Simulation summary

Sn5PbS4Se2 [Amm2]; r2SCAN+rVV10; ΔEf -0.50 eV per atom
antimony selenide [Pnma]; PET-MAD-S 1.6 (machine-learned potential) (remark: doubtful: it includes the strain energy of another functional's geometry); ΔEf -0.26 eV per atom; vs observed: formation enthalpy = -128 kJ/mol (at 298.15 K, by direct synthesis calorimetry)
MoSeTe [P3m1]; LDA (remark: doubtful: it includes the strain energy of another functional's geometry); ΔEf -0.48 eV per atom
Si3Ge9N16 [P1]; PET-OMat-S (machine-learned potential) (remark: doubtful: the cell isn't fully relaxed); ΔEf -0.37 eV per atom